Simulation summary

We ran DFT-r2SCAN on Ni6Mg2ScB2P (No. 166) and found that its bulk modulus K is 161 GPa.
When Mn2RbPO (No. 107) is calculated with r2SCAN+rVV10, the net spin moment is 0.00 μ_B/atom.
When MoPoCl2 (No. 12) (bands: r2scan) is calculated with constrained RPA (on r2SCAN's bands without spin), the U_cRPA (frontier d bands) is 2.1 eV, the constrained-RPA Hund's rule coupling in the frontier d manifold is 0.28 eV, the U/W (cRPA, frontier d bands) is 1.53 and the ratio (cost of electron transfer between two ions)/(orbital broadening by hopping) is 2.17.
We ran DFT-r2SCAN on FeNaP (No. 129) (NM calculation) and found that its bulk modulus K is 60 GPa.
When Ti6O11 (No. 6) is calculated with r2SCAN+U, the net spin moment is 0.05 μ_B/atom.
When ZnTe (No. 205) is calculated with DFT-PBE, the cell volume per atom is 27.2 Å^3/atom. Measurements on ZnTe (F-43m) find a volume of 28.08 Å³/atom (diffraction).
We ran DFT-r2SCAN on VNbS2 (No. 58) and found that its cell volume per atom is 15.3 Å^3/atom.
We ran DFT-HSE06 on HfTl2Br6 (No. 128) and found that its theoretical band gap E_g is 4.01 eV.
We ran DFT-PBE on Re3S4Cl (No. 2) and found that its cell volume per atom is 23.6 Å^3/atom.
We ran r2SCAN+rVV10 on RbF·H2O (No. 62) and found that its net spin moment is 0.00 μ_B/atom.
We ran DFT-r2SCAN on Cu9Li5S9 (No. 160) (NM calculation) and found that its cell volume per atom is 15.2 Å^3/atom.
When Cd3AsSe4Br (No. 186) is calculated with r2SCAN+D4, the heat of formation is -0.61 eV per atom.